Computed values

TiSnB2O6 in R-3
functional: r2SCAN
E_form: -2.50 eV/atom

Ne63Cl in Fm-3m
functional: rev-vdW-DF2
E_form: -0.01 eV/atom

HoBi7Zn16V8O48 in P1
functional: r2SCAN
E_form: -2.00 eV/atom

TiTaSi in I4/mmm
functional: r2SCAN
E_form: -0.60 eV/atom

NiTi2Si2 in C2/m
functional: r2SCAN
E_form: -0.81 eV/atom

VGaF6 in R-3
functional: HSEsol
E_form: -3.09 eV/atom

ilmenite lithium niobate
functional: r2SCAN
E_form: -2.78 eV/atom
lab value: LiNbO3 (rhombohedral, R3c): formation enthalpy -1342 kJ/mol (powder, 298 K, oxide melt solution calorimetry with thermochemical cycle)

NiTc2U in P4/mmm
functional: r2SCAN
E_form: -0.17 eV/atom